DFT results

Formula, Space group, Method, Elastic stiffness constant C33 [GPa], Elastic stiffness constant C44 [GPa], Elastic stiffness constant C66 [GPa], experimental value
zircon terbium orthovanadate, -, revPBE, 282, 43.0, 17.8, C66 = 13.1 GPa
zirconium dodecaboride, Fm-3m, B3LYP, 436, 260, 260, C44 = 265 GPa (low-temperature measurement)
zircon-type gadolinium orthovanadate, -, B3LYP, 300, 46.2, 16.6, -
Li2B4O7, I41cd, PBE+D3, 41.8, 53.8, 54.7, "C33 = 54.2 GPa (single crystal, 298 K), C44 = 57.8 GPa (single crystal, 298 K), C66 = 46.4 GPa (tetragonal)"
HfB2O5, P21/c, BEEF-vdW, 423, 146, 120, -
chalcopyrite CuGaS2, I-42d, LAK, 112, 55.6, 56.1, -
rocksalt barium sulphide, Fm-3m, revTPSS, 97.2, 18.0, 18.0, -
rock-salt TiN, Fm-3m, BEEF-vdW, 576, 161, 161, C44 = 163 GPa (cubic)